First-principles data

- Al$_4$N$_3$P in Cm, monoclinic: PBEsol (remark: without LO-TO splitting) maximum zone-center phonon frequency (no LO-TO splitting) 642 cm^-1
- SrCa3Ag6Al2 in R3m: PBEsol formation energy per atom -0.31 eV per atom
- Sb$_2$Se$_2$BrCl in Cm, monoclinic: r2SCAN+D3(BJ)-ATM average electron effective mass 0.32 m₀
- L10 CoPd: PBEsol (remark: not the ground state) ρ 10.71 g/cm3, mean nearest-neighbour distance 2.567 Å, unit-cell parameter a 3.106 Å, lattice parameter c 2.658 Å, ⟨d⟩ from the Co site to its 14 NNs 2.734 Å
- AgAlS$_2$ in P3m1, trigonal, -2.4% biaxial strain parallel to (11$\bar{2}$0): PET-OMAD-S+D3(BJ) (machine-learned potential) average volume per atom 16.9 Å3/atom [experiment: unstrained AgAlS2 (P3m1): volume 18.14 Å³/atom (diffraction)]
- SiO$_2$ in C222$_1$, orthorhombic, uniaxial strain ∥ [001]: +4.5%, transverse dimensions constant: PBEsol computed E$_g$ (direct) 5.549 eV [experiment: unstrained SiO2 (P42/mnm): optical gap 8.75 eV (single crystal, 290 K, optical absorption threshold)]
- Ga$_2$AlP$_2$As in Cm, monoclinic: PBEsol average electronic part of the relative permittivity 10.54, orientationally averaged refractive index in the long-wavelength limit 3.246
- LaYPd$_2$ in Fm$\bar{3}$m, cubic: r²SCAN formation energy per atom -0.81 eV per atom
- Rh$_2$Ni$_4$AlGe$_5$ in I4/mmm, tetragonal: HSE06 computed band-gap energy 0.00 eV
- C54 TiSi2 in Fddd: AM05 computed band-gap energy 0.00 eV [experiment: band gap 0 eV (face-centred orthorhombic, a metal, no gap)]
- TiGeO4 in I-4m2, -3.6% biaxial strain in the (110) plane, other dimensions held: r²SCAN (remark: doubtful: two programs disagree under PBEsol) E$_{strained}$ − E$_{unstrained}$ 42.20 meV per atom
- LiFeHf$_2$O$_6$ in R3, rhombohedral: HSE06 (remark: doubtful: two programs disagree under PBEsol) lattice parameter c 13.96 Å
- Ta$_2$W$_2$MoN$_5$ in P3m1, trigonal: HSE06 frequency of the lowest Γ-point optical mode (negative values denote imaginary frequencies) 68.36 cm^-1
- BaSrCdAs$_2$ in Cmc2$_1$, orthorhombic: PBEsol (remark: without LO-TO splitting) maximum zone-center phonon frequency (no LO-TO splitting) 175 cm^-1
- Y2SeS2 in C2/m: WC (remark: doubtful: it includes the strain energy of another functional's geometry) formation energy per atom -2.06 eV per atom
- Y$_3$Li$_2$Ag in P4/mmm, tetragonal: r²SCAN formation energy per atom -0.04 eV per atom
- Ti6PtSn in Pm-3: r²SCAN formation energy per atom -0.51 eV per atom
- Pd$_6$Au$_2$CdAg$_3$ in I4mm, tetragonal: SevenNet-0 (machine-learned potential) average volume per atom 16.9 Å3/atom
- Nb$_3$Rh in Pm$\bar{3}$n, cubic, +2% biaxial strain parallel to (111): PBEsol frequency of the lowest Γ-point optical mode (negative values denote imaginary frequencies) 101.2 cm^-1
- PdPt$_2$Cu in P4/mmm, tetragonal: HISS computed band-gap energy 0.00 eV
- NbIrAgAl in F-43m: r²SCAN (remark: without LO-TO splitting) maximum zone-center phonon frequency (no LO-TO splitting) 254 cm^-1
- beta-cristobalite-type GeO$_2$ in I$\bar{4}$2d, tetragonal: PBEsol (remark: doubtful: two programs disagree under PBEsol) lattice thermal conductivity κ$_L$ along c at 300 K 7.502 W/m-K [experiment: GeO2 (P42/mnm): thermal conductivity 52.9 W/(m K) (film, 1100 nm, along c, 300 K, time-domain thermoreflectance)]
- ZrTiCSe in P$\bar{6}$m2, hexagonal: r²SCAN unit-cell parameter a 3.380 Å, lattice parameter c 12.11 Å, ρ 6.380 g/cm3, mean nearest-neighbour distance 2.363 Å
- Zn$_2$SiO$_4$ in Imma, orthorhombic: HSE06 computed band-gap energy 4.00 eV [experiment: Zn2SiO4 (willemite, R-3): band gap 5.4 eV]